According to rVV10, La<sub>3</sub>Si<sub>2</sub> (P4/mbm) has a unit-cell parameter a of 7.977 Å and a length of lattice vector c of 4.474 Å. Experimentally, it has a = 7.87, c = 4.5 Å.
At the BEEF-vdW level, B<sub>6</sub>P (R-3m) shows a unit-cell parameter a of 5.993 Å and a length of lattice vector c of 11.858 Å. As measured, B6P (R-3m) has a = 5.984, c = 11.85 Å (rhombohedral).
According to r2SCAN+rVV10, Ba<sub>6</sub>BiB<sub>3</sub>S<sub>12</sub> (P2<sub>1</sub>/c) has a unit-cell parameter a of 12.902 Å, a unit-cell parameter b of 21.126 Å, a length of lattice vector c of 8.367 Å and a lattice parameter β of 101.57 deg.
According to r2SCANh, B2 ScAl (Pm-3m) has a unit-cell parameter a of 3.365 Å. In the lab, it shows a = 3.45 Å (CsCl type, 298 K).
At the vdW-DF3-opt2 level, paraelectric RbH<sub>2</sub>PO<sub>4</sub> (I-42d) shows a unit-cell parameter a of 7.537 Å and a length of lattice vector c of 7.219 Å. When it is measured, a = 7.606, c = 7.301 Å (KDP type, 298 K).
At the vdW-DF-cx level, zircon (ZrSiO<sub>4</sub>) shows a unit-cell parameter a of 6.623 Å and a length of lattice vector c of 6.002 Å. In experiments on it, a = 6.6, c = 5.98 Å (zircon).
According to SCAN, anatase (TiO<sub>2</sub>) has a unit-cell parameter a of 3.776 Å and a length of lattice vector c of 9.536 Å. Measurements on it find a = 3.782, c = 9.502 Å (anatase).
According to vdW-DF3-opt2, Ag<sub>2</sub>GeS<sub>3</sub> (Cmc2<sub>1</sub>) has a unit-cell parameter a of 11.735 Å, a unit-cell parameter b of 7.003 Å and a length of lattice vector c of 6.499 Å. Measurements on Ag2GeS3 (Cmc21) find a = 11.79, b = 7.075, c = 6.342 Å (powder XRD refinement, on the paper's own axes).
At the r2SCAN+rVV10 level, BaCoF<sub>4</sub> (Cmc2<sub>1</sub>) shows a unit-cell parameter a of 4.201 Å, a unit-cell parameter b of 14.301 Å and a length of lattice vector c of 5.789 Å. When it is measured, a = 4.21 Å (on the paper's own axes).
According to AM05, Ba3Bi2TeO9 (P-3c1) has a unit-cell parameter a of 6.201 Å and a length of lattice vector c of 14.782 Å. In experiments on it, a = 6.183, c = 14.864 Å (diffraction).
At the HSE06 level, Na5Al3F14 (P4/mnc) shows a unit-cell parameter a of 7.046 Å and a length of lattice vector c of 10.459 Å. Measurements on it find a = 7, c = 10.39 Å (chiolite, powder, 298 K, X-ray diffraction).
At the MS2 level, Cs<sub>2</sub>CO<sub>3</sub> (P2<sub>1</sub>/c) shows a unit-cell parameter a of 6.161 Å, a unit-cell parameter b of 10.307 Å, a length of lattice vector c of 8.178 Å and a lattice parameter β of 96.15 deg.
According to r2SCAN+rVV10, AgAsSe<sub>2</sub> (R-3m) has a unit-cell parameter a of 3.877 Å and a length of lattice vector c of 19.455 Å. Measurements on AgAsSe2 (R-3m) find a = 3.915, c = 20.376 Å (diffraction).
According to OFR2, L12 Cu<sub>3</sub>Au has a unit-cell parameter a of 3.715 Å. Measurements on it find a = 3.75 Å (L1_2).
According to RPBE, IrS<sub>2</sub> (Pnma) has a unit-cell parameter a of 20.206 Å, a unit-cell parameter b of 3.626 Å and a length of lattice vector c of 5.725 Å. In experiments on IrS2 (Pnma), a = 19.791, b = 3.567, c = 5.624 Å (diffraction, on the paper's own axes).
According to BLYP, sulvanite Cu<sub>3</sub>VS<sub>4</sub> (P-43m) has a unit-cell parameter a of 5.576 Å. In experiments on Cu3VS4 (P-43m), a = 5.391 Å (sulvanite, X-ray diffraction).
At the vdW-DF-cx level, LuSi (Cmcm) shows a unit-cell parameter a of 4.111 Å, a unit-cell parameter b of 10.189 Å and a length of lattice vector c of 3.733 Å. Measurements on it find a = 4.15, c = 3.75 Å (on the paper's own axes).
According to vdW-DF3-opt2, Ru<sub>3</sub>Sn<sub>7</sub> (Im-3m) has a unit-cell parameter a of 9.413 Å. Measurements on it find a = 9.353 Å (293 K, diffraction).
At the r2SCAN+D3 level, RbPb<sub>2</sub>Br<sub>5</sub> (I4/mcm) shows a unit-cell parameter a of 8.416 Å and a length of lattice vector c of 14.500 Å. Measurements on it find a = 8.43, c = 14.5 Å (K3_4).
At the r2SCAN-L level, Hf2Au (I4/mmm) shows a unit-cell parameter a of 3.237 Å and a length of lattice vector c of 11.742 Å. When it is measured, a = 3.231, c = 11.606 Å (X-ray powder diffraction).
According to revTPSS, Ba2NiWO6 (Fm-3m) has a unit-cell parameter a of 8.057 Å. In experiments on it, a = 8.075 Å (polycrystal, powder X-ray diffraction).
According to B3LYP, Sr<sub>4</sub>V<sub>2</sub>O<sub>4</sub>(Se<sub>2</sub>O<sub>5</sub>)(SeO<sub>3</sub>)<sub>4</sub> (Fdd2) has a unit-cell parameter a of 12.250 Å, a unit-cell parameter b of 26.279 Å and a length of lattice vector c of 13.270 Å. When it is measured, a = 12.158, b = 25.161, c = 12.859 Å (296 K, diffraction, on the paper's own axes).
At the PBE level, CaWO<sub>4</sub> (I4<sub>1</sub>/a) shows a unit-cell parameter a of 5.305 Å and a length of lattice vector c of 11.523 Å. When it is measured, a = 5.242, c = 11.372 Å (scheelite, 298 K, X-ray diffraction).
According to PBE+D3, L21 Cu<sub>2</sub>MnAl has a unit-cell parameter a of 5.844 Å. In experiments on Cu2MnAl (Fm-3m), a = 5.912 Å (cubic).